First-principles data

half-Heusler CuMgBi in F-43m, at 3 GPa; r2SCAN; density of states within about 0.2 eV of the Fermi energy: 0.144 states/eV per atom
TiPt2Se3Te3 in P3m1; r2SCAN; density of states within about 0.2 eV of the Fermi energy: 0.258 states/eV per atom
Ca2Cu3Sb in R-3m; TM; density of states within about 0.2 eV of the Fermi energy: 0.472 states/eV per atom
SnHg4S2Te3 in Cm; PBEsol; density of states within about 0.2 eV of the Fermi energy: 0.193 states/eV per atom
Ti4WRu3 in P4/mmm; r2SCAN+rVV10; density of states within about 0.2 eV of the Fermi energy: 0.490 states/eV per atom
Y2PtCu in Amm2; LDA (VWN); density of states within about 0.2 eV of the Fermi energy: 0.651 states/eV per atom; Fermi-surface average of vF: 4.137 10⁵ m/s
YRhNi in Imma; AM05; density of states within about 0.2 eV of the Fermi energy: 0.906 states/eV per atom
Mg3Sc4Ru in P4/mmm; HSE06; density of states within about 0.2 eV of the Fermi energy: 0.391 states/eV per atom; G_VRH: 39.69 GPa; Young's modulus E in the Hill approximation: 98.10 GPa; C11: 150.2 GPa; C12: 15.16 GPa; C13: 43.50 GPa
Heusler TiCo2Sn in Fm-3m; r2SCAN; density of states within about 0.2 eV of the Fermi energy: 0.216 states/eV per atom; Fermi-surface average of vF: 4.447 10⁵ m/s; spin polarisation near the Fermi level: 98.67 %; largest single-site spin moment (m_max): 1.242 μB; vs measured: ordered moment 1.03 μB (for Co, Moment per Co)
ScAgCuIn in F-43m, +2% biaxial strain in the (001) plane; HSE06; density of states within about 0.2 eV of the Fermi energy: 0.302 states/eV per atom; Fermi-surface average of vF: 7.226 10⁵ m/s; ΔE vs. the undeformed cell: 3.232 meV/atom; avg. in-plane stress (+ = tension): 1.452 GPa
Ti6O in P-31m; optB86b-vdW; density of states within about 0.2 eV of the Fermi energy: 0.788 states/eV per atom
AlZr2Au3 in P4/mmm, on the lattice of MgZr2Au3; r2SCAN; density of states within about 0.2 eV of the Fermi energy: 0.730 states/eV per atom; isotropically averaged Drude plasma energy: 6.077 eV; in-plane Drude plasma frequency: 6.661 eV; orientationally averaged ρλ figure of merit: 8.678 10⁻¹⁶ Ω m²; product of resistivity and electron mean free path in the ab plane: 7.055 10⁻¹⁶ Ω m²; out-of-plane (c-axis) ρλ product: 16.07 10⁻¹⁶ Ω m²